DFT results

When TiCo₂In [Fm-3m] is calculated with MS2, the formation energy is -0.4 eV/atom.
We ran r²SCAN on Mo₃Rh₂Pt [P4/mmm] (remark: doubtful) and found that its Drude plasma energy (along c) is 5.035 eV.
When BaAgSb [P-6m2] is calculated with PBEsol, the bulk modulus is 46 GPa.
We ran PBEsol on BaAl₂PtAu [I4mm] and found that its resistivity times mean free path, ρλ (along c) is 23.21 10⁻¹⁶ Ω m².
When Rb₄PdPtH₄ [Cmmm] (using the Cs₄PdPtH₄ cell parameters) is calculated with r²SCAN, the mean distance to the nearest neighbour is 2.278 Å and the mean distance from the Rb site to its 5 nearest neighbours is 3.183 Å.
When GeSb₂Se₂Te₂ [R-3m] is calculated with PET-OMat-S (machine-learned potential), the lowest optical phonon at the zone centre (negative if imaginary) is 30.22 cm⁻¹.
We ran PBEsol+DMFT on CaLaNb₂O₆ [R32] and found that its largest lasting moment of a d shell in the paramagnet is 0.382 μB, its largest instantaneous moment of a d shell is 1.570 μB and its mass enhancement of the quasiparticles is 1.359.
In experiments on SnS2 (P-3m1), the highest zone-centre phonon is 339 cm⁻¹ (single crystal, room-temperature far-infrared reflectivity). We ran PET-OMAD-S+D3(BJ) (machine-learned potential) on 4H-SnS₂ (remark: doubtful: it relaxed to a cell whose proportions differ from the given one's by over 8%; without LO-TO splitting) and found that its highest zone-center phonon is 354 cm-1.
Experiment gives unstrained Ga2O3 (monoclinic beta, C2/m) a highest zone-centre phonon of 766.9 cm⁻¹ (single crystal, 293 K, polarized micro-Raman). When Rh2O3(II)-type Ga₂O₃ ((100) plane strained biaxially by +2%, remaining dimensions unchanged) is calculated with r²SCAN (remark: without LO-TO splitting), the highest zone-center phonon is 693 cm-1.
We ran rVV10 on In₂SSeTe [P2₁/m] and found that its formation energy is -0.4 eV/atom.
We ran r2SCAN+rVV10 on RbO3 [P21] and found that its volume is 16 Å³/atom.
In the lab, SiAs (C2/m) at ambient pressure shows a band gap of 1.45 eV (powder, diffuse reflectance). We ran r2SCAN+D3(BJ)+SOC on monoclinic SiAs (at p = 1.5 GPa) and found that its calculated smallest direct gap is 1.048 eV.